DFT results

According to OFR2, Co4ZnSi3 (R3) has an electronic DOS in a window of about ±0.2 eV centered on the Fermi energy of 0.308 states/eV per atom, a spin polarization P close to the Fermi level of -12.82 % and a largest single-site spin moment (m_max) of 0.595 μB.

At the HISS level, Hf4C2GeZn (P-6m2) shows a volume of 16.1 Å³ per atom.

According to PBEsol, Al4Co3Ag (P4/mmm) (remark: without LO-TO splitting) has a highest Γ-point phonon frequency of 401 cm-1.

According to r²SCAN, cubic lead titanate (remark: doubtful) has an electron effective mass m* of 0.72 m₀.

According to r²SCAN, Rb2MoOCl5 (I4mm) (+2% biaxial strain in the (110) plane) has a volume of 27.9 Å³ per atom.

At the PBEsol level, Pt3CuGe6 (R-3m) (+3% uniaxial strain along [0001]) shows a volume of 17.5 Å³ per atom.

According to HSE06, UPtGe (P-62m) has a magnetic moment of 0.78 μB per atom.

According to PBEsol, thiogallate-type cadmium aluminum selenide has a calculated minimum direct band gap of 2.026 eV. As measured, it has a band gap of 3.08 eV (13 K, optical energy gap).